DFT results

crystal	space group	case	functional	remark	theoretical Eg (direct) [eV]	expt.
Cu2O	Pn-3m	+4.5% biaxial strain in the (001) plane	DFT-LDA	-	0.260	unstrained Cu2O (Pn-3m): band gap 2.2 eV (direct)
cryolite-type Na3LuF6	#14	lattice parameters set to Na3ScF6 values	HSE06 hybrid DFT	-	8.842	-
ZrSiC2	R3m	on the lattice of TiSiC2	WC	-	0.942	-
SnSi5Ge6	#6	-	DFT-LDA	-	0.234	-
FeSi-type RuSi	P213	-	HSE06@PBE	-	0.474	band gap 0.31 eV (activated resistivity)
Ca2SiCO6	#155	-	HSE06 hybrid DFT	-	5.809	-
Li2HfWO6	#146	-	GW (G₀W₀@PBEsol)	-	4.814	-
W3MoS7Te	-	2D sheet, biaxial in-plane strain ε = -1.2%	HSE06@PBE	-	2.267	-
ordered Si0.5Ge0.5	#156	uniaxial strain ∥ [1-100]: +0.5%	DFT-LDA	-	0.373	-
SrCaHf2O6	#123	lattice parameters set to SrCaTi2O6 values	PW91	-	3.937	-
SnSiO4	Cmmm	-	HSE06@PBE	-	3.663	-
In2TeSe	R3m	-	HSE03	-	0.495	-
NaAuBr3	#12	under +2.25% shear between [001] and [010]	HSE06 hybrid DFT	doubtful: the step to a band edge, which was taken from another method's bands, may not hold here	0.828	-
TiSi3C4	#115	uniaxial strain ∥ [001]: -1.2%	DFT (PBEsol)	-	1.270	-
vacancy-ordered double perovskite Cs2TiCl6	-	-	GW (G₀W₀@PBE)	-	4.995	-
ordered Sn0.5Ge0.5O	-	2D sheet	HSE06@PBE	-	3.050	-